First-principles data

* ZrGeO4 in I41/a: an optimally tuned hybrid (PBE-based) tuned share of exact exchange at short range 26.2 %, spread of the Wannier function that it's tuned on 1.04 Å²
* rhombohedral Ta8Al in R-3, rhombohedral: r2SCAN+D4 net magnetic moment 0.00 μB per atom
* tetragonal AgHg2AlTe4 in I-42m, tetragonal, gap: G0W0, wavelength: 248, period: 100, width: 30, height: 150: Meep, on r2SCAN+rVV10 with the gap of G0W0 from r2SCAN wire-grid extinction ratio at 248 nm 42.9 dB, wire-grid transmittance at 248 nm 42 %
* Ac3InS6 in Cmc21: r2SCAN+rVV10 lattice thermal conductivity along a at 300 K by the Boltzmann equation in r2SCAN 3.15 W/(m K), lattice thermal conductivity along b at 300 K by the Boltzmann equation in r2SCAN 2.85 W/(m K), lattice thermal conductivity along c at 300 K by the Boltzmann equation in r2SCAN 4.19 W/(m K), free path beyond which half of the heat is carried at 300 K by the Boltzmann equation in r2SCAN 95.7 nm, mean lattice thermal conductivity with one isotope of each element at 300 K by the Boltzmann equation in r2SCAN 3.40 W/(m K), share of the heat-carrying phonons' scattering that is by four-phonon collisions at 300 K by the Boltzmann equation in r2SCAN 5.4 %
* LiSn2Se3 in Immm: r2SCAN+rVV10 net magnetic moment 0.00 μB per atom
* orthorhombic CaZrO3 in Pnma: PBE0 static dielectric constant 37.4 [expt.: static permittivity 30 (orthorhombic perovskite)]
* rhombohedral Ba3Mo2O9 in R-3c, rhombohedral: r²SCAN formation energy -2.79 eV per atom
* tetragonal Mg3CdTe4 in P-4m2, tetragonal: r2SCAN+rVV10 shear modulus 13 GPa, Young's modulus 36 GPa
* hexagonal YAuSi in P63mc, hexagonal: PBEsol net magnetic moment 0.00 μB per atom
* monoclinic Sr7W4O19 in C2/m, monoclinic: BSE on r2SCAN linear dichroism of the O K edge 1.42 Mb, depth of the O K edge's first peak under the conduction band by the Bethe-Salpeter equation 0.9 eV
* tetragonal Ba2AlGe2 in P42/mmc, tetragonal: r²SCAN volume 29.1 Å³ per atom
* cubic ZrIrBi in F-43m, cubic: r²SCAN lattice thermal conductivity in its best direction at 300 K by the Boltzmann equation in r2SCAN 12.53 W/(m K), rise in the lattice thermal conductivity in r2SCAN at 300 K with one isotope of each element 0.96 %